Computed values

hexagonal MgCrN2 (P6_3/mmc) by HSE -> calculated minimum direct band gap 1.50 eV
Rb4GaBr7 (C2) by HSE -> calculated minimum direct band gap 3.74 eV, calculated band gap with SOC 3.67 eV
monoclinic Rb2NaUSe4 (P2/m) by HSE -> calculated minimum direct band gap 1.79 eV
tetragonal CdGeN2 (I-42d) by HSE -> calculated minimum direct band gap 2.02 eV, calculated band gap with SOC 2.02 eV
orthorhombic YScO3 (Ibca) by HSE -> calculated minimum direct band gap 5.63 eV, calculated band gap with SOC 5.61 eV [experimental value: YScO3 (amorphous): band gap = 6.0 eV (film)]
orthorhombic SrGeO3 (P2_12_12_1) by r²SCAN -> calculated minimum direct band gap 4.32 eV [experimental value: SrGeO3 (cubic perovskite, Pm-3m): smallest direct gap = 3.5 eV]
monoclinic C16H12BClN2 (P2_1) by HSE -> calculated minimum direct band gap 2.69 eV, calculated band gap with SOC 2.69 eV
NiCoCr4S8 (F-43m) by HSE -> calculated minimum direct band gap 1.77 eV